With GLLB-SC, we obtain for SiSn [I-4] a calculated minimum direct band gap of 1.350 eV.
With evGW0@r2SCAN, we obtain for Y3NbO7 [Cmcm] a calculated minimum direct band gap of 5.175 eV.
With DFT (r2SCAN), we obtain for the barium silver gold oxide Ba4AgAuO6 [Cmcm] a calculated minimum direct band gap of 2.243 eV.
With hybrid DFT (HSE06), we obtain for germanium dioxide (GeO2) [C2/m] (+1% strain along [001], no Poisson relaxation) a calculated minimum direct band gap of 5.557 eV, a ΔE vs. the undeformed cell of 0.303 meV per atom and a σ (uniaxial, tension positive) of 0.458 GPa. In the lab, unstrained GeO2 (rutile, P42/mnm) shows a band gap of 4.68 eV (10 K, optical absorption).
With mBJ, we obtain for wolframite-type indium vanadate [P2/c] (under biaxial strain of +2% in the (100) plane) a calculated minimum direct band gap of 2.324 eV.
Calculations on Pb2TiO4 [I4/mmm] (at 12 GPa) with TPSS yield a calculated minimum direct band gap of 1.357 eV.
With r2SCAN+rVV10, we obtain for hexagonal GeSb4Te7 [P-3m1] (+1.5% shear strain between [0001] and [1-100]) a calculated minimum direct band gap of 0.351 eV.
Calculations on I2OS [P21/m] with evGW0@r2SCAN yield a calculated minimum direct band gap of 2.388 eV.
With DFT (PBEsol), we obtain for the tin platinum sulfide SnPtS4 [P-4m2] (+3% strain applied along the [001] axis) a calculated minimum direct band gap of 1.549 eV.
Calculations on AgCl6RbSi [P312] with DD-r2SCANH yield a calculated minimum direct band gap of 6.258 eV and a median energy of optical transitions of 13.33 eV.
Calculations on Al3Ga5C6 [Pm] with HSEsol yield a calculated minimum direct band gap of 1.889 eV.
With DD-r2SCANH, we obtain for C10H4O2S4 [P-1] a calculated minimum direct band gap of 3.061 eV.
With PBEsol+D3(BJ), we obtain for SO3 [P21/c] a calculated minimum direct band gap of 5.880 eV.
With evGW0@PBEsol, we obtain for monoclinic AlNbO4 [C2/m] a calculated minimum direct band gap of 6.473 eV.
Calculations on the potassium lithium hafnium sulfide K2Li2HfS4 [C2/m] (shear strain of +2.25% between the [010] and [001] directions) with DD-RSH-CAM yield a calculated minimum direct band gap of 3.217 eV.
With hybrid DFT (HSE06), we obtain for scheelite-type lanthanum arsenate a calculated minimum direct band gap of 6.353 eV.
Calculations on OSiSr3 [Imma] (under biaxial strain of -0.5% in the (100) plane) with DFT (r2SCAN) yield a calculated minimum direct band gap of 0.396 eV. In the lab, unstrained OSiSr3 (Pnma) shows a band gap of 0.84 eV (powder, diffuse reflectance).
Calculations on Ca4ZnTe5 [R-3m] with vdW-DF-cx yield a calculated minimum direct band gap of 1.593 eV.
With WC, we obtain for TlPbI2Br [Pmmm] (at 1.5 GPa) a calculated minimum direct band gap of 1.226 eV.
With DD-RSH-CAM, we obtain for AgBGeO4 [I-4] a calculated minimum direct band gap of 6.232 eV and a median energy of optical transitions of 14.95 eV.
Calculations on chalcopyrite magnesium germanium phosphide (at 4.5 GPa) with DD-RSH-CAM yield a calculated minimum direct band gap of 1.940 eV. Experiment gives MgGeP2 (sphalerite, F-43m) at ambient pressure a band gap of 2.0 eV.
Calculations on cubic germanium telluride [Fm-3m] (at 2 GPa) with DFT (r2SCAN) (remark: doubtful: the gap is so narrow that the bands may be crossed or inverted) yield a calculated minimum direct band gap of 0.043 eV.
Calculations on C18H4F4N4S4 [P-1] (at 2 GPa) with HSE06+D3 yield a calculated minimum direct band gap of 1.780 eV and a hole effective mass m_h* harmonically averaged over directions of 0.697 m0.
Calculations on Ga8P7Sb [I-42m] (under biaxial strain of -1.6% in the (001) plane) with TPSS yield a calculated minimum direct band gap of 1.296 eV.
With hybrid DFT (HSE06), we obtain for Pb2GeSiP4 [I-4] a calculated minimum direct band gap of 0.752 eV.
Calculations on CBr4N2S3 [Pna21] (at 2 GPa) with HSE06+D3(BJ) yield a calculated minimum direct band gap of 2.163 eV and a hole effective mass m_h* harmonically averaged over directions of 2.049 m0.
Calculations on C7H6N2 [P21] with DFT (LDA) yield a calculated minimum direct band gap of 3.478 eV.
With TASK, we obtain for C5H5NO3S [P21/c] a calculated minimum direct band gap of 3.525 eV.
Calculations on LaSSe2Yb [Cmc21] with DFT (r2SCAN) (remark: 4f levels left out) yield a calculated minimum direct band gap of 1.410 eV.
With evGW0@r2SCAN, we obtain for Co8P8Se3Te5 [P1] (ε_biax = -3% in the (001) plane, all other strains zero) a calculated minimum direct band gap of 1.263 eV.
With HSE06+D3, we obtain for carbon disulfide (CS2) [Pbcn] a calculated minimum direct band gap of 4.103 eV and a hole effective mass m_h* harmonically averaged over directions of 1.371 m0.
With HSE06+D3, we obtain for AsS2 [C2/m] (+2% strain along [010], no Poisson relaxation) a calculated minimum direct band gap of 2.245 eV, a hole effective mass m_h* harmonically averaged over directions of 0.395 m0, a ΔE vs. the undeformed cell of 2.524 meV per atom and a σ (uniaxial, tension positive) of 1.759 GPa.